cubic BaSnO3 (space group Pm-3m)
functional: PBE
K0: 134 GPa
experimental value: bulk modulus 176 GPa (cubic perovskite, powder, 300 K, high-pressure synchrotron x-ray diffraction)

LaCoGe (space group No. 109)
functional: PBE
K0: 91 GPa

KB3O5 (space group P1), no spin
functional: r2SCAN+rVV10
K0: 79 GPa

Sc2Ni2Ge (space group No. 127)
functional: r2SCAN
K0: 118 GPa

epsilon-Au3In
functional: r2SCAN
K0: 116 GPa

W3CoB (space group No. 63), non-spin-polarized
functional: r2SCAN
K0: 306 GPa

CoHfF6 (space group P-1)
functional: r2SCAN+U
K0: 11 GPa

MgNb2O4 (space group No. 58)
functional: r2SCAN
K0: 178 GPa

L12 Mg3In (space group Pm-3m)
functional: r2SCAN
K0: 45 GPa

cotunnite (lead chloride) (space group No. 62)
functional: r2SCAN
K0: 27 GPa
experimental value: bulk modulus 28.94 GPa (orthorhombic, 298 K, adiabatic, Hill average of single-crystal constants, Brillouin scattering elastic constants)

MnCrIr2O5F3 (space group Pmn21)
functional: r2SCAN
K0: 182 GPa

NaCl-type rhodium monohydride
functional: PBE
K0: 219 GPa

nickel beryllide (NiBe) (space group No. 221), non-spin-polarized
functional: r2SCAN
K0: 199 GPa

Ti3Cu (space group No. 221)
functional: r2SCAN
K0: 123 GPa

Eu3Pd4Si4 (space group Immm)
functional: r2SCAN
K0: 95 GPa

Ti5Al3 (space group I4/mmm)
functional: r2SCAN
K0: 118 GPa

NaAlB2O5 (space group No. 9)
functional: r2SCAN
K0: 32 GPa

YNiPdSn (space group No. 216)
functional: r2SCAN
K0: 117 GPa

CdTlAs (space group No. 62)
functional: r2SCAN+rVV10
K0: 50 GPa

Mn5H2F8 (space group Pmn21)
functional: r2SCAN+U
K0: 81 GPa

KHgScO3 (space group No. 2)
functional: r2SCAN
K0: 55 GPa

VB4 (space group No. 58)
functional: r2SCAN
K0: 231 GPa

NaBe2AlO4 (space group P-3m1)
functional: r2SCAN
K0: 178 GPa

BaGe2P2 (space group No. 141)
functional: r2SCAN
K0: 55 GPa

EuBeSi (space group No. 194)
functional: r2SCAN+rVV10
K0: 68 GPa

NiVSe (space group No. 62)
functional: PBE
K0: 115 GPa

LaCdSbO (space group P4/nmm)
functional: r2SCAN+rVV10
K0: 65 GPa

NbFeAs (space group F-43m)
functional: PBE
K0: 188 GPa

YCuIn (space group No. 189), non-spin-polarized
functional: r2SCAN
K0: 83 GPa

CaAu2Zn (space group No. 63)
functional: r2SCAN
K0: 81 GPa

WNiB2 (space group No. 62)
functional: r2SCAN
K0: 326 GPa

HgAuI3 (space group No. 9)
functional: r2SCAN+rVV10
K0: 13 GPa